r2SCAN+rVV10 predicts that monoclinic Co2 Fe1 Ru1 S5 in C2/m, No. 12 has a formation energy of -0.45 eV atom⁻¹.
r²SCAN gives CoP2 in P21212 a formation energy of -0.50 eV atom⁻¹.
r²SCAN predicts that trigonal Al1 Ga1 Hf2 Mn6 Nb2 in P3m1, No. 156 has an average volume per atom of 15.5 Å³/atom.
r2SCAN+rVV10 gives monoclinic C2 Ca1 O6 Sn1 in P2_1/c, No. 14 a calculated min. direct gap of 4.74 eV.
the RPA on the bulk modulus (on r2SCAN's orbitals) gives trigonal C1 Os1 Re4 in P-3m1, No. 164 a bulk modulus in the random-phase approximation of 396 GPa.
r²SCAN predicts that trigonal Ba1 Ta3 Zn5 in P-3m1, No. 164 has a largest atomic magnetic moment of 0.05 μ_B, a J_s of 0.00 T and a magnitude of the spin polarisation P at the Fermi energy of 0.00 %.
r2SCAN+rVV10 predicts that the (1-11) surface plane of triclinic Al1 B23 Si5 in P1, No. 1 (remark: may be polar) has a surface energy per unit area of 2.27 J/m².
r²SCAN predicts that monoclinic La1 N4 Ta5 in C2/m, No. 12 has an average volume per atom of 14.9 Å³/atom.
In experiments on Cu2GeO4 (I41/amd), the ordered moment is 0.89 μB (for Cu, 2 K, neutron powder diffraction). r2SCAN+U gives spinel Cu2GeO4 in I4_1/amd, No. 141 a largest atomic magnetic moment of 0.73 μ_B, a J_s of 0.00 T and an energy change from FM to the most stable non-FM ordering of -5 meV per magnetic atom.
r²SCAN gives monoclinic Ag2 Mg2 O5 Si1 in P2_1/m, No. 11 an average volume per atom of 13.9 Å³/atom.
r2SCAN+rVV10 predicts that monoclinic B2 Cl1 O4 Pr1 in P2_1, No. 4 has a theoretical density of 4.12 g/cm^3 and a decomposition energy ΔE_d (compound minus competing phases) of 32 meV/atom.
r2SCAN+U gives orthorhombic Co1 Ni1 O4 Ru1 in Imma, No. 74 a theoretical density of 6.19 g/cm^3 and a decomposition energy ΔE_d (compound minus competing phases) of 7 meV/atom.